We ran r²SCAN+rVV10 on CoCr2Se4 (C2/m) and found that its total magnetic moment per atom is 0.00 Bohr magnetons per atom.
When a dilute Ti solute in Co3Pd (P63/mmc) is calculated with DFT (r2SCAN), the solution energy of Ti relative to its pure element is -0.90 eV, the heat of solution of titanium at its solubility limit is 2.02 eV and the lattice volume change per dissolved titanium atom is 4.5 Å^3.
When a (10-1) slab of Zr5Se (zirconium selenide) (C2/m) is calculated with DFT (r2SCAN), the vacuum work function is 3.53 eV.
When TiP2S6 (Fdd2) is calculated with DFT (r2SCAN), the atomic volume is 26.3 Å^3/atom. In the lab, TiP2S6 (Fdd2) shows a volume of 24.13 Å³/atom (diffraction).
We ran DFT (r2SCAN) on Ti2CoNi (P4/mmm) and found that its calculated density is 6.63 g/cm^3, its E_hull (compound itself excluded from the hull) is 39 meV per atom, its cohesive energy Ec is 5.05 eV per atom and its DOS at the Fermi level is 0.87 per eV per atom.
We ran r²SCAN+U on Ba3VO6 (barium vanadium oxide) (Cmc2_1) and found that its calculated energy band gap is 0.59 eV.
When a (100) slab of Mg3HfRh4 intermetallic (P4/mmm) is calculated with DFT (r2SCAN), the γ_surf is 1.87 J/m².
When Cu2AlBS4 (I-4) is calculated with an optimally tuned hybrid with spin-orbit coupling, the calculated energy band gap is 3.22 eV.
When Ba8Sr23VO32 (barium strontium vanadium oxide) (P4/mmm) is calculated with DFT (r2SCAN), the incompressibility is 88 GPa.
We ran DFT (r2SCAN) on Sr2La2MgTi3O12 (P1) and found that its total magnetic moment per atom is 0.00 Bohr magnetons per atom.
We ran r²SCAN+rVV10 on lutetium oxysulphide (P-3m1) and found that its atomic volume is 15.2 Å^3/atom.
When Ta2GaC MAX phase (P63/mmc) is calculated with DFT (r2SCAN), the calculated density is 13.00 g/cm^3, the E_hull (compound itself excluded from the hull) is -8 meV per atom, the cohesive energy Ec is 7.17 eV per atom and the DOS at the Fermi level is 0.38 per eV per atom. Experiment gives it a density of 13.05 g/cm³ (theoretical density from lattice parameters).
When β-germanium(IV) sulfide(001) is calculated with r²SCAN+rVV10, the valence band maximum below the vacuum level is 6.74 eV.
When NdBrF2 (P2_1/m) is calculated with DFT (r2SCAN), the r2SCAN electronic dielectric constant is 3.28.
We ran DFT (PBEsol) on Ga2Al4O9 (P-3c1) and found that its calculated energy band gap is 4.59 eV.
When β-distrontium silicate is calculated with hybrid DFT (HSE06), the Nv*K* (electrons, HSE06) is 1, the smallest principal electron effective mass (HSE06) is 0.40 m_0, the HSE06 conduction-band effective mass in the heavy-mass direction is 0.47 m_0, the HSE06 minimum direct CB1–CB2 splitting near the CBM is 1.03 eV, the assured electron complexity factor (HSE06) is 1 and the assured electron density-of-states effective mass (HSE06) is 0.43 m_0.
When LaB2C (R-3m) is calculated with r²SCAN, at 300 K with vibrations, the mean atomic volume at T = 300 K (r²SCAN, lattice vibrations included) is 13.12 Å^3/atom.
We ran r²SCANh on La7HoAg8O16 (lanthanum holmium silver oxide) (P-1) (remark: 4f levels left out) and found that its calculated energy band gap is 3.96 eV.
We ran DFT (r2SCAN) on La3OsO7 (lanthanum osmium oxide) (Cmcm) and found that its total magnetic moment per atom is 0.00 Bohr magnetons per atom.
We ran DFT (r2SCAN) on LaInS3 (lanthanum indium sulfide) (Pnma) and found that its total magnetic moment per atom is 0.00 Bohr magnetons per atom.
We ran r²SCAN+rVV10 on cubic perovskite BZO and found that its rigidity modulus is 103 GPa and its modulus of elasticity in tension is 256 GPa. In experiments on BaZrO3 (Pm-3m), the shear modulus is 97.2 GPa (polycrystal, 96% dense, 298 K) and the Young's modulus is 243 GPa.
We ran r²SCANh on Ba8Sr7CaTi16O48 (I4/mmm) and found that its calculated energy band gap is 3.06 eV.
When a (112) slab of AuP (gold phosphide) (Imma) is calculated with DFT (r2SCAN), the γ_surf is 0.68 J/m².
When Ti7Sn3O20 (titanium tin oxide) (Cmmm) is calculated with DFT (r2SCAN), the calculated density is 5.13 g/cm^3, the E_hull (compound itself excluded from the hull) is 37 meV per atom and the cohesive energy Ec is 6.16 eV per atom.